Simulation summary

SnS2 in #141 was studied in LDA, where its calculated largest spacing between adjacent energy levels near the Fermi level equals 0.949 eV and its calculated HOMO-LUMO gap equals 0.949 eV. In the lab, SnS2 (P-3m1) shows a band gap of 2.2 eV (298 K, direct).
Within DD-RSH-CAM, K3InP2 in Ibam is found to have a calculated largest spacing between adjacent energy levels near the Fermi level of 1.790 eV and a calculated HOMO-LUMO gap of 1.790 eV.
ferroelectric TaLiO3 in #161 was studied in revM11, where its calculated largest spacing between adjacent energy levels near the Fermi level equals 11.21 eV and its calculated HOMO-LUMO gap equals 11.21 eV. Experiment gives TaLiO3 (R3c) a band gap of 4.6 eV.
The neutral Te vacancy (VTe) (site 4 of 8) in ZnCdTe2 in #160 (48-atom host supercell) was studied in r2SCAN, where its calculated largest spacing between adjacent energy levels near the Fermi level equals 1.212 eV and its calculated HOMO-LUMO gap equals 1.212 eV.
Cd substituting for Al (site 1 of 5) in InAl5AsSb5 in P3m1 (1 in 20) was studied in HLE16 (remark: doubtful: the moment doesn't fit the electron count, so bands are partly filled on this k-mesh), where its calculated largest spacing between adjacent energy levels near the Fermi level equals 0.508 eV and its calculated HOMO-LUMO gap equals 0.000 eV.
Si at the Ge position (SiGe) in cubic In2Ge2O7 (1 of 8 replaced) was studied in mBEEF, where its calculated largest spacing between adjacent energy levels near the Fermi level equals 2.072 eV and its calculated HOMO-LUMO gap equals 2.072 eV. In experiments on undoped In2Ge2O7 (C2/m), the band gap is 4.43 eV.
Ba substituting for Rb (site 2 of 2) in CsRb4Br5 in Immm (1 in 12) was studied in r2SCAN, where its calculated largest spacing between adjacent energy levels near the Fermi level equals 4.692 eV and its calculated HOMO-LUMO gap equals 0.000 eV.
ScRhTe in F-43m was studied in AM05, where its calculated largest spacing between adjacent energy levels near the Fermi level equals 0.569 eV and its calculated HOMO-LUMO gap equals 0.569 eV.
Cr at the Mn position (CrMn) in Mn2SrF6 in #12 (1 of 8 replaced) was studied in AM05 (remark: not the ground state), where its calculated largest spacing between adjacent energy levels near the Fermi level equals 0.979 eV and its calculated HOMO-LUMO gap equals 0.979 eV.
ZnP2O4H4 in #51 was studied in HSE06+D3(BJ), where its calculated largest spacing between adjacent energy levels near the Fermi level equals 5.819 eV and its calculated HOMO-LUMO gap equals 5.819 eV.
A neutral Te-on-Se antisite (TeSe) (site 1 of 2) in Zn4Se3Te in #38 (32-atom host supercell) was studied in HSE06, where its calculated largest spacing between adjacent energy levels near the Fermi level equals 1.829 eV and its calculated HOMO-LUMO gap equals 1.829 eV.
Within HISS, Ce substituting for Pu in Na3PuO4 in Fmmm (1 in 4) (remark: doubtful) is found to have a calculated largest spacing between adjacent energy levels near the Fermi level of 2.089 eV.
Within LDA, I at the S position (IS) (next to 4 Cd) in ZnCd3S2Te2 in #6 (1 of 8 replaced) is found to have a calculated largest spacing between adjacent energy levels near the Fermi level of 0.385 eV and a calculated HOMO-LUMO gap of 0.000 eV.
Within HSE06, the neutral H interstitial (H_i) in CaLiN in #131 (24-atom host supercell) is found to have a calculated largest spacing between adjacent energy levels near the Fermi level of 1.773 eV and a calculated HOMO-LUMO gap of 0.000 eV.
Within HSE06, I at the S position (IS) in GaS in #58 (1 of 16 replaced) is found to have a calculated largest spacing between adjacent energy levels near the Fermi level of 2.187 eV and a calculated HOMO-LUMO gap of 0.000 eV. Experiment gives undoped GaS (P63/mmc) a band gap of 2.55 eV (derivative of transmittance and reflectance spectra).
FePO4 in #20 was studied in HSE06 (remark: not the ground state), where its calculated largest spacing between adjacent energy levels near the Fermi level equals 4.174 eV, its calculated HOMO-LUMO gap equals 4.174 eV and its maximum site-projected spin moment equals 4.049 μ_B. In the lab, FePO4 (Pnma) shows an ordered moment of 4.15 μB (for Fe, at 2 K, by neutron diffraction, on a powder).